DFT results

Task: estimate the PBE result for Ge substituting for As in rock-salt SnAs [Fm-3m] (1 in 16).
Answer: unit-cell parameter a 5.806 Å, average distance from the dopant site to its 6 nearest neighbors 2.897 Å and ΔV_atom/V_atom -0.105 %

Task: estimate the PBE result for a (110)-oriented film of zinc telluride (~9 Å thick).
Answer: unit-cell parameter a 4.370 Å, b 6.180 Å, mean nearest-neighbour distance 2.627 Å and thickness excluding van der Waals radii 6.985 Å

Task: estimate the r2SCAN result for a 2D form of GaAlTe₂.
Answer: unit-cell parameter a 4.084 Å, b 10.05 Å, mean nearest-neighbour distance 2.566 Å, thickness excluding van der Waals radii 3.583 Å, average bond length from Al to its 4 closest atoms 2.611 Å and average bond length from Ga to its 4 closest atoms 2.668 Å

Q: What does PBEsol give for Pt on the Co site (Pt_Co) in fluorite-type cobalt disilicide (1 out of 8)?
A: The unit-cell parameter a is 5.364 Å, the average distance from the dopant site to its 8 nearest neighbors is 2.451 Å and the ΔV_atom/V_atom is 2.948 %.

Q: What does PBEsol give for Pb on the Ga site (Pb_Ga) in GaInO₃ [R32, no. 155] (1 out of 8)?
A: The unit-cell parameter a is 5.341 Å, the lattice parameter c is 14.04 Å, the average distance from the dopant site to its 6 nearest neighbors is 2.269 Å and the ΔV_atom/V_atom is 3.104 %.

Experimentally, NiSb2 (Pnnm) has a = 5.184, b = 6.318, c = 3.481 Å (diffraction, on the paper's own axes).
Task: estimate the PBE result for nisbite (nickel diantimonide).
Answer: unit-cell parameter a 5.235 Å, b 6.365 Å and lattice parameter c 3.887 Å

Task: estimate the PBEsol result for ZrHf [P-6m2, no. 187].
Answer: unit-cell parameter a 3.168 Å, lattice parameter c 5.064 Å, density 10.18 g/cm^3, mean nearest-neighbour distance 3.123 Å and average bond length from Zr to its 12 closest atoms 3.145 Å

Task: estimate the LDA result for Pd substituting for Ag (site 2 of 2) in Ag3Cu3Sn2 [Pmm2] (under -0.75% of biaxial strain in the (100) plane (on the ordered crystal's own axes), 1 in 12).
Answer: unit-cell parameter a 4.466 Å, b 5.672 Å, lattice parameter c 4.853 Å, average distance from the dopant site to its 12 nearest neighbors 2.765 Å and ΔV_atom/V_atom -0.378 %

Q: What does PBEsol give for Zn₄CdMgO₆ [P3m1, no. 156]?
A: The unit-cell parameter a is 3.266 Å and the lattice parameter c is 16.23 Å.

Q: What does PBEsol give for In₄PSb₃ [Cm, no. 8]?
A: The unit-cell parameter a is 14.91 Å, the b is 4.494 Å, the lattice parameter c is 7.792 Å, the density is 5.528 g/cm^3, the mean nearest-neighbour distance is 2.685 Å and the angle between the a and c axes of the conventional cell is 100.1 deg.

Task: estimate the PBEsol result for Nb substituting for Sc in B2 ScRu [Pm-3m] (1 in 16).
Answer: unit-cell parameter a 3.166 Å, average distance from the dopant site to its 8 nearest neighbors 2.678 Å and ΔV_atom/V_atom -0.237 %

Q: What does r2SCAN+D3(BJ) give for BiSb₅Te₉ [Cm, no. 8]?
A: The unit-cell parameter a is 22.35 Å, the b is 4.296 Å, the lattice parameter c is 11.47 Å, the density is 6.572 g/cm^3, the mean nearest-neighbour distance is 3.031 Å and the angle between the a and c axes of the conventional cell is 115.6 deg.

When Li (P63/mmc) is measured, a = 3.111 Å (hexagonal).
Task: estimate the PBE result for hexagonal close-packed metallic lithium.
Answer: unit-cell parameter a 3.059 Å and lattice parameter c 5.008 Å

In experiments on AgBr (Fm-3m), a = 5.77 Å (fcc) and the density is 6.473 g/cm³ (bromyrite, 298 K).
Task: estimate the PBE result for bromargyrite (silver(I) bromide).
Answer: unit-cell parameter a 5.841 Å, density 6.259 g/cm^3, mean nearest-neighbour distance 2.920 Å and average bond length from Br to its 6 closest atoms 2.920 Å

Q: What does PBE+D3(BJ) give for PtSSe [P3m1, no. 156]?
A: The unit-cell parameter a is 3.675 Å and the lattice parameter c is 23.62 Å.

Q: What does PBEsol give for AlP [Imm2] (under -1% of biaxial strain in the (110) plane)?
A: The unit-cell parameter a is 3.830 Å, the b is 3.891 Å and the lattice parameter c is 5.416 Å.